Simulation summary

We ran revPBE on tetragonal SrPbZrTiO6 (#82) and found that its computed band gap Eg is 2.50 eV.

When trigonal LaYO3 (#156) is calculated with PBE0@PBE, the computed band gap Eg is 6.61 eV.

When rhombohedral InAlN2 (#160) is calculated with GGA-PBE, the computed band gap Eg is 0.87 eV. As measured, Al0.5In0.5N (alloy, wurtzite, P63mc) has an optical gap of 2.56 eV (film, sputtered on sapphire, degenerate n-type 10^20-10^21 cm-3, Burstein-Moss shifted).

When hexagonal WS2 (#194) is calculated with HSE06@PBE, the computed band gap Eg is 1.33 eV. Experiment gives WS2 (P63/mmc) a band gap of 1.4 eV (layered van der Waals crystal, 300 K, ionic liquid-gated ambipolar transistor transfer curves).

We ran GGA-PBE on orthorhombic InSn (#67) and found that its computed band gap Eg is 0.00 eV. In experiments on InSn (phase not stated), the band gap is 0 eV (a metal, no gap).

We ran r²SCAN on Ba2Ni5Ge4 (C2/m) and found that its computed band gap Eg is 0.00 eV.

We ran GGA-PBE on a 2D sheet of monoclinic PbSnS2 (#11) (2-layer slab) and found that its computed band gap Eg is 1.09 eV. Measurements on bulk PbSnS2 (Pnma) find an optical gap of 1.05 eV.

We ran PW91 on Pb2ZrTiO6 (P4mm) and found that its computed band gap Eg is 2.50 eV.